DFT results

WO2 (space group I4/mmm) was studied in DFT (LDA), where its volume per atom equals 9.6 Å^3/atom. In the lab, WO2 (P21/c) shows a volume of 11.09 Å³/atom (diffraction). ordered Ga0.625Al0.375As (space group P3m1) was studied in DFT-PBEsol, where its formation energy per atom equals -0.35 eV/atom. Within LMBJ, NaSbSSe (space group R3m) is found to have a hole conductivity effective mass (directional harmonic mean) of 0.883 m_e. B4N3P (space group Cm) was studied in DFT-PBEsol, where its hole conductivity effective mass (directional harmonic mean) equals 0.309 m_e, its G_VRH equals 266.1 GPa, its VRH Young's modulus equals 611.2 GPa, its νH equals 0.148 and its empirically predicted hardness HV equals 40.18 GPa. Within DFT-r2SCAN, Ag4CaP2 (space group R-3m) is found to have a lowest optical phonon frequency at Γ (imaginary shown as negative) of 48.72 cm-1. Within DFT-HSE06, In4GaAl3As8 (space group P-4m2) is found to have a calculated min. direct gap of 1.256 eV. Ti3Mn2Pd (space group P4/mmm) was studied in DFT-r2SCAN, where its crystal density equals 7.209 g/cm^3, its mean NN distance equals 2.564 angstrom, its cell length a equals 3.010 angstrom, its unit-cell edge length c equals 9.149 angstrom and its mean radius of the first coordination shell around the titanium site equals 2.761 angstrom. tetradymite-type Hf2PTe2 (space group R-3m) was studied in HSE06+D3(BJ), where its lowest optical phonon frequency at Γ (imaginary shown as negative) equals 75.40 cm-1. LaTiP2 (space group R-3m) was studied in PET-OMAD-S (machine-learned potential), where its lowest optical phonon frequency at Γ (imaginary shown as negative) equals 141.4 cm-1. CuGa5O8 (space group F-43m) was studied in DFT (LDA), where its DOS within ~0.4 eV of EF equals 0.463 states/eV per atom, its spin polarization around the Fermi energy equals -10.64 % and its highest spin magnetic moment among all atomic sites equals 0.098 Bohr magnetons. Ta2ZrC3 (space group P4/nmm) was studied in DFT-HSE06, where its formation energy per atom equals -0.84 eV/atom. ordered Mg0.75Zn0.25O (space group Pm-3m) ((001)-plane biaxial strain: +2%, cell clamped out of plane) was studied in N12, where its elastic strain energy equals 7.890 meV/atom and its average in-plane stress (σxx + σyy)/2 (tensile > 0) equals 7.019 GPa. Within r²SCAN+rVV10, CoRu2Cu (space group P4/mmm) is found to have a net spin moment of 0.60 μ_B/atom. Within DFT-PBEsol, Ti3MoCuNi (space group I4/mmm) (-1% biaxial strain in the (110) plane) is found to have a calculated E_gap of 0.00 eV. Within PET-MAD-S 1.6 (machine-learned potential), Cu3Ir (space group I4/mmm) is found to have a lowest optical phonon frequency at Γ (imaginary shown as negative) of 140.0 cm-1. Sc6Ga2N (space group Fm-3m) ((001)-plane biaxial strain: -0.5%) was studied in AM05, where its DOS within ~0.2 eV of EF equals 0.862 states/eV per atom.